First-principles data

NaCrSe2 (R-3m) by r²SCAN+rVV10 (remark: the magnetic order is undecided) => largest atomic moment 2.96 μB, magnetisation 0.43 T, lead of parallel spins over the best other order 0.1 meV per magnetic atom [measured: ordered moment = 2.3 μB (for Cr, neutron diffraction), saturation moment per atom = 0.75 μB (single crystal, in a saturating field, 2 K, SQUID magnetometry)]
Sr3VHO4 (Pmmm) by r²SCANh => largest atomic moment 1.32 μB, magnetisation 0.00 T, lead of parallel spins over the best other order -117 meV per magnetic atom
Gd2OsO7 (P-1, No. 2) by r2SCAN => largest atomic moment 6.84 μB, magnetisation 0.00 T, lead of parallel spins over the best other order -2 meV per magnetic atom
FeMoO5 (P-1) by r²SCAN+U => largest atomic moment 3.80 μB, magnetisation 0.13 T, lead of parallel spins over the best other order -33 meV per magnetic atom
Co2ClF3 (R-3m, No. 166) by r²SCAN+U => largest atomic moment 2.65 μB, magnetisation 0.75 T
sodium chromium disulfide (Fd-3m, No. 227) by PBE => largest atomic moment 2.77 μB, magnetisation 0.49 T, lead of parallel spins over the best other order 18 meV per magnetic atom [measured: NaCrS2 (O3-type layered, rhombohedral, R-3m): ordered moment = 3 μB (for Cr, quoted experimental value)]
szomolnokite (FeSO4·H2O) (C2/c) by r²SCAN+U => largest atomic moment 3.47 μB, magnetisation 0.00 T, lead of parallel spins over the best other order -8 meV per magnetic atom
kanoite (MgMnSi2O6) by r²SCAN+U (remark: the magnetic order is undecided) => largest atomic moment 4.17 μB, magnetisation 0.00 T, lead of parallel spins over the best other order -1 meV per magnetic atom
BaFeOSI (C2/m, No. 12) by r2SCAN => largest atomic moment 3.24 μB, magnetisation 0.00 T, lead of parallel spins over the best other order -497 meV per magnetic atom
Ba2NdRuO6 (C2/m) by r2SCAN (remark: 4f moments left out) => largest atomic moment 1.60 μB, magnetisation 0.00 T, lead of parallel spins over the best other order -39 meV per magnetic atom [measured: Ba2NdRuO6 (P21/c): ordered moment = 2.3 μB (powder, for Nd, 7 K, neutron diffraction)]
Pd2TiBO5 (P4/nmm) by r2SCAN => largest atomic moment 0.99 μB, magnetisation 0.00 T, size of the spin polarisation at Fermi level 0.0 %, lead of parallel spins over the best other order -24 meV per magnetic atom
Y2ThMn4Ge4 (I4/mmm, No. 139) by r2SCAN => largest atomic moment 3.65 μB, magnetisation 0.00 T, size of the spin polarisation at Fermi level 0.0 %, lead of parallel spins over the best other order -100.8 meV per magnetic atom
BaCoTeO6 (P312, No. 149) by r²SCAN+U => largest atomic moment 0.96 μB, magnetisation 0.00 T, lead of parallel spins over the best other order -1 meV per magnetic atom
Mn3Sb2Te2 (C2/m, No. 12) by PBE => largest atomic moment 3.33 μB, magnetisation 0.00 T, size of the spin polarisation at Fermi level 0.0 %, lead of parallel spins over the best other order -12 meV per magnetic atom
Tl2MnPdF6 (P4/mmm, No. 123) by r²SCAN+U => largest atomic moment 4.13 μB, magnetisation 0.00 T, lead of parallel spins over the best other order -200 meV per magnetic atom
Na2Fe2O5 (Pbam, No. 55) by r²SCAN+U => largest atomic moment 3.31 μB, magnetisation 0.00 T, size of the spin polarisation at Fermi level 0.0 %, lead of parallel spins over the best other order -37 meV per magnetic atom